Calculated properties

We ran PBEsol on V5RhZn2 (P-4m2, no. 115) (remark: doubtful) and found that its electrical resistivity at 300 K is 111 μΩ cm. We ran r2SCAN on Al2CS (P-4m2, no. 115) (P = 1.5 GPa) and found that its unit cell dimension a is 3.427 Å, its cell length c is 5.103 Å, its crystal density is 2.716 g/cm3, its ⟨d_NN⟩ is 2.058 Å, its minimum first-shell distance around C is 1.966 Å and its longest C–X distance (X = first-shell neighbor) is 1.966 Å. We ran PET-OMat-S (machine-learned potential) on η-AuSn4 (Ccce, no. 68) (+1.6% [001] uniaxial strain) and found that its average volume per atom is 27 Å³ per atom. Experimentally, unstrained AuSn4 (Aea2) has a volume of 24.84 Å³/atom (diffraction). When RbCu4S3 (P4/mmm, no. 123) (in the unit cell of KCu4S3) is calculated with r2SCAN (remark: doubtful), the phonon-induced electrical resistivity parallel to the basal plane at 300 K is 49.30 μΩ cm, the c-axis electron-phonon resistivity at 300 K is 348.2 μΩ cm, the electron-phonon coupling constant λ is 0.249 and the conduction-electron mean free path at 300 K is 4.371 nm. We ran r²SCAN+SOC on platinum monogermanide (PtGe) (R-3m, no. 166) and found that its formation enthalpy is -0.3 eV/atom. When PtGe (Pnma) is measured, the formation enthalpy is -90.79 kJ/mol (direct synthesis calorimetry). When CaPdF6 (Fm-3m, no. 225) is calculated with SevenNet-0 (machine-learned potential), the formation enthalpy is -2.2 eV/atom. We ran PBEsol on Ag3AuInSn (P3m1, no. 156) (remark: without LO-TO splitting) and found that its highest phonon wavenumber at q = 0 (without LO–TO splitting) is 142 cm^-1. When yttrium niobate (YNbO4) (P2/c, no. 13) (+2.4% [100] uniaxial strain) is calculated with SOGGA, the min. optical phonon freq. at Γ (imag. as negative) is 145.2 cm^-1.